Calculated properties

Within r2SCAN meta-GGA, Be1 Co6 P4 (P-6m2) is found to have a largest atomic moment of 0.49 μB, a magnetisation of 0.24 T, a size of the spin polarisation at Fermi level of 31 % and a lead of parallel spins over the best other order of 5 meV per magnetic atom.
In the lab, Ca1 Cu2 O3 (Pmmn) shows an ordered moment of 0.2 μB (orthorhombic pseudo-ladder, single crystal, for Cu, neutron diffraction). Within r2SCAN meta-GGA, Ca1 Cu2 O3 (Pmmn) is found to have a largest atomic moment of 0.51 μB, a magnetisation of 0.00 T and a lead of parallel spins over the best other order of -101 meV per magnetic atom.
Within DFT (PBEsol), Co2 Ga2 Li1 Sc1 (Cmc21) (remark: the magnetic order is undecided) is found to have a largest atomic moment of 0.75 μB, a magnetisation of 0.19 T, a size of the spin polarisation at Fermi level of 55 % and a lead of parallel spins over the best other order of 2 meV per magnetic atom.
Li2Cr3NbO8 (P63mc) was studied in r2SCAN+U, where its largest atomic moment equals 2.39 μB, its magnetisation equals 0.00 T and its lead of parallel spins over the best other order equals -19 meV per magnetic atom.
Within r2SCAN meta-GGA, SrLaTiO4 (C2/m) is found to have a largest atomic moment of 0.58 μB.
Within r2SCAN+U, Br7 Mn2 Rb3 (I4/mmm) is found to have a largest atomic moment of 4.52 μB, a magnetisation of 0.00 T and a lead of parallel spins over the best other order of -27 meV per magnetic atom.
Within r2SCAN meta-GGA, Mn1 O6 Se2 Tl2 (R-3m) is found to have a largest atomic moment of 4.26 μB, a magnetisation of 0.00 T and a lead of parallel spins over the best other order of -9 meV per magnetic atom.
Within r2SCAN meta-GGA, vanadium dioxide(M1) (P21/c) is found to have a largest atomic moment of 0.86 μB, a magnetisation of 0.40 T, a size of the spin polarisation at Fermi level of 100 % and a lead of parallel spins over the best other order of 55 meV per magnetic atom.
Cu1 F9 Tl7 (C2/m) was studied in r2SCAN meta-GGA, where its largest atomic moment equals 0.69 μB, its magnetisation equals 0.00 T and its lead of parallel spins over the best other order equals -89 meV per magnetic atom.
Cl5 Mn4 N1 (I-4) was studied in r2SCAN+U, where its largest atomic moment equals 3.92 μB, its magnetisation equals 0.00 T and its lead of parallel spins over the best other order equals -72 meV per magnetic atom.
Within r2SCAN meta-GGA, Ba4CrCoAs4 (P-1) is found to have a largest atomic moment of 3.34 μB, a magnetisation of 0.00 T, a size of the spin polarisation at Fermi level of 0.0 % and a lead of parallel spins over the best other order of -94.9 meV per magnetic atom.
Ba1 Fe2 Te3 (Amm2) was studied in r2SCAN+rVV10, where its largest atomic moment equals 3.19 μB, its magnetisation equals 0.00 T and its lead of parallel spins over the best other order equals -130 meV per magnetic atom.
EuPdAs (P63/mmc) was studied in r2SCAN meta-GGA, where its largest atomic moment equals 6.71 μB, its magnetisation equals 0.00 T, its size of the spin polarisation at Fermi level equals 0.0 % and its lead of parallel spins over the best other order equals -1 meV per magnetic atom.
Within r2SCAN+U, Mn2 O6 Te1 (R3) is found to have a largest atomic moment of 4.22 μB, a magnetisation of 0.00 T and a lead of parallel spins over the best other order of -16 meV per magnetic atom.
Np2 S1 Se4 (P42/nmc) was studied in r2SCAN+rVV10, where its largest atomic moment equals 3.42 μB, its magnetisation equals 0.52 T, its size of the spin polarisation at Fermi level equals 87 % and its lead of parallel spins over the best other order equals 31 meV per magnetic atom.
Cl6 Nb1 W1 (C2) was studied in r2SCAN+U+rVV10, where its largest atomic moment equals 1.55 μB and its magnetisation equals 0.00 T.
Co2 F6 Pd1 (P-31m) was studied in r2SCAN+U, where its largest atomic moment equals 2.62 μB and its magnetisation equals 0.42 T.
In the lab, LaMnO3 (orthorhombic, Pnma) shows an ordered moment of 3.7 μB (for Mn, 4.2 K). rhombohedral perovskite lanthanum manganite was studied in r2SCAN+U, where its largest atomic moment equals 3.72 μB, its magnetisation equals 0.77 T, its size of the spin polarisation at Fermi level equals 100 % and its lead of parallel spins over the best other order equals 108 meV per magnetic atom.
Within r2SCAN meta-GGA, Mn1 Ni3 Si4 Tb4 (Pm) (remark: 4f moments left out) is found to have a largest atomic moment of 3.49 μB, a magnetisation of 0.00 T, a size of the spin polarisation at Fermi level of 0.0 % and a lead of parallel spins over the best other order of -40 meV per magnetic atom.
Bi3 Mn2 O14 Sb3 (R-3m) was studied in r2SCAN+U, where its largest atomic moment equals 4.24 μB, its magnetisation equals 0.00 T and its lead of parallel spins over the best other order equals -4 meV per magnetic atom.
Experiment gives Mn2O3 (Pbca) an ordered moment of 3.1 μB (for Mn, 2 K, neutron powder diffraction). Within r2SCAN+U, manganese(III) oxide (Mn2O3) (R-3) is found to have a largest atomic moment of 4.06 μB, a magnetisation of 0.00 T and a lead of parallel spins over the best other order of -18 meV per magnetic atom.
Cd1 Mn3 O6 (R-3) was studied in r2SCAN+U, where its largest atomic moment equals 4.09 μB, its magnetisation equals 1.18 T and its lead of parallel spins over the best other order equals 2 meV per magnetic atom.
Within r2SCAN+rVV10, YCmBr6 (Pn-3) (remark: the magnetic order is undecided) is found to have a largest atomic moment of 6.74 μB, a magnetisation of 0.28 T and a lead of parallel spins over the best other order of 0.0 meV per magnetic atom.
Within r2SCAN meta-GGA, NaMgMn2Se4 (I-4) is found to have a largest atomic moment of 4.16 μB, a magnetisation of 0.49 T, a size of the spin polarisation at Fermi level of 100 % and a lead of parallel spins over the best other order of 15 meV per magnetic atom.
F4 O1 Rb1 Ru1 (C2/m) was studied in r2SCAN+rVV10, where its largest atomic moment equals 1.29 μB, its magnetisation equals 0.00 T and its lead of parallel spins over the best other order equals -264 meV per magnetic atom.
Within r2SCAN meta-GGA, Au2 Cu4 O7 (C2) is found to have a largest atomic moment of 0.54 μB and a magnetisation of 0.00 T.
MnVO2 (R-3m) was studied in r2SCAN meta-GGA, where its largest atomic moment equals 4.10 μB, its magnetisation equals 0.00 T and its lead of parallel spins over the best other order equals -235 meV per magnetic atom.
Within DFT (PBE), Cl3 Li1 V1 (P-3m1) is found to have a largest atomic moment of 2.24 μB, a magnetisation of 0.00 T and a lead of parallel spins over the best other order of -3 meV per magnetic atom.
VCoNi5 (Cm) was studied in r2SCAN meta-GGA (remark: the magnetic order is undecided), where its largest atomic moment equals 2.00 μB, its magnetisation equals 0.59 T, its size of the spin polarisation at Fermi level equals 22 % and its lead of parallel spins over the best other order equals 5 meV per magnetic atom.
Within r2SCAN meta-GGA, Co2 Hf1 Zn1 (Fm-3m) is found to have a largest atomic moment of 1.18 μB, a magnetisation of 0.00 T, a size of the spin polarisation at Fermi level of 0.0 % and a lead of parallel spins over the best other order of -68 meV per magnetic atom.
Within r2SCAN meta-GGA, F6 K1 Nb2 (Cc) is found to have a largest atomic moment of 0.73 μB.
When KFeO2 (Pbca) is measured, the ordered moment is 3.91 μB (for Fe). Within r2SCAN+U, KFeO2 (C2/c) is found to have a largest atomic moment of 3.67 μB, a magnetisation of 0.00 T and a lead of parallel spins over the best other order of -109.2 meV per magnetic atom.